Computed values

Within DFT-r2SCAN, ordered ZnS0.4Te0.6 (I-4m2) is found to have a calculated smallest direct gap of 1.661 eV.
Mg3CdO4 (C2/m) (on the lattice of Mg3ZnO4) was studied in DFT-HSE06, where its calculated smallest direct gap equals 5.055 eV.
Within DD-RSH-CAM, anatase TiO2 (I41/amd) is found to have a calculated smallest direct gap of 4.869 eV. Measurements on it find a smallest direct gap of 3.98 eV (anatase, experiment quoted from earlier work).
orthorhombic BaSi2 (Pnma) (-0.8% biaxial strain in the (010) plane) was studied in evGW@r²SCAN, where its calculated smallest direct gap equals 1.609 eV. When BaSi2 (Pnma) is measured, the smallest direct gap is 1.39 eV (film, 500 nm, 295 K, direct absorption edge from photocurrent spectrum).
Within DFT-HSE06, 1T-GeI2 is found to have a calculated smallest direct gap of 2.626 eV. As measured, GeI2 (P-3m1) has a band gap of 2.59 eV (optical measurement).
Within HSE06+D3(BJ), 1T-SnSe2 (P-3m1) is found to have a calculated smallest direct gap of 1.861 eV. Experimentally, it has a smallest direct gap of 1.62 eV (CdI2 type, single crystal, 300 K, forbidden direct transitions, optical absorption edge).
ordered In0.75Al0.25P (I-42m) (ε_biax = -1.6% in the (100) plane) was studied in r²SCAN+D3(BJ)-ATM, where its calculated smallest direct gap equals 1.697 eV. In the lab, In0.75Al0.25P (alloy, P63mc) shows a band gap of 2.05 eV (nanostructure, 300 K, cathodoluminescence).
Within DFT-r2SCAN, ordered Mg0.5Hg0.5O (R-3m) (4 GPa) is found to have a calculated smallest direct gap of 2.715 eV.
Within HISS, ordered Mg0.8Zn0.2Se (R3m) (uniaxial strain ε = +3% along [1-100]) is found to have a calculated smallest direct gap of 3.262 eV.
Within DFT-r2SCAN, hexagonal ZnTe (P63mc) ([1-100], [11-20] shear strain component = +3.6%) is found to have a calculated smallest direct gap of 1.741 eV. As measured, ZnTe (P63mc) has a band gap of 2.3 eV (nanostructure, micro-photoluminescence of single nanowires at room temperature).
Within GLLB-SC, BaSe3 (P-421m) is found to have a calculated smallest direct gap of 2.130 eV. As measured, it has a smallest direct gap of 1.7 eV (powder, optical absorption edge).
Ag3SiF7 (Cm) was studied in N12-SX, where its calculated smallest direct gap equals 2.955 eV.
Within DFT-HSE06, CsNaPH (P3m1) is found to have a calculated smallest direct gap of 1.976 eV.
BeAg2HfTe3Se (P1) was studied in DFT-HSE06, where its calculated smallest direct gap equals 2.220 eV and its hole mass (harmonic mean over directions) equals 0.642 m_e.
Cu4Zn2Si2Se5S3 (P1) ([001], [100] shear strain component = +4.5%) was studied in DFT-PBEsol, where its calculated smallest direct gap equals 0.815 eV.
Within DFT-PBEsol, ordered Mg0.25Cd0.75O (P-43m) (uniaxial strain ε = +1.5% along [110]) is found to have a calculated smallest direct gap of 0.379 eV.
CsRbH2I4 (I422) was studied in TPSSh, where its calculated smallest direct gap equals 4.754 eV.
K5NaO2Po (P4/mmm) was studied in DFT-PBEsol, where its calculated smallest direct gap equals 0.740 eV.
Cd2PCl2 (C2/m) was studied in r²SCAN+rVV10, where its calculated smallest direct gap equals 2.640 eV.
Within DFT-HSE06, ordered Sc0.5In0.5N (R-3m) (ε_biax = -0.75% in the (0001) plane) is found to have a calculated smallest direct gap of 2.683 eV.
Within HSEsol, BiGaO3 (Cm) is found to have a calculated smallest direct gap of 4.114 eV.
ordered CdBr1.5Cl1.5 (C2) (1 GPa) was studied in optB88-vdW, where its calculated smallest direct gap equals 2.068 eV.
MgPtO3 (Cmcm) was studied in DFT-HSE06, where its calculated smallest direct gap equals 3.562 eV.
Within GW (G0W0 from PBEsol), SnI2 (P3m1) (lattice parameters set to PbI2 values) is found to have a calculated smallest direct gap of 2.670 eV. Measurements on SnI2 (layered 2H-PbI2 type (1T) monolayer, P-3m1) find a band gap of 2.9 eV (monolayer, film, scanning tunnelling spectroscopy).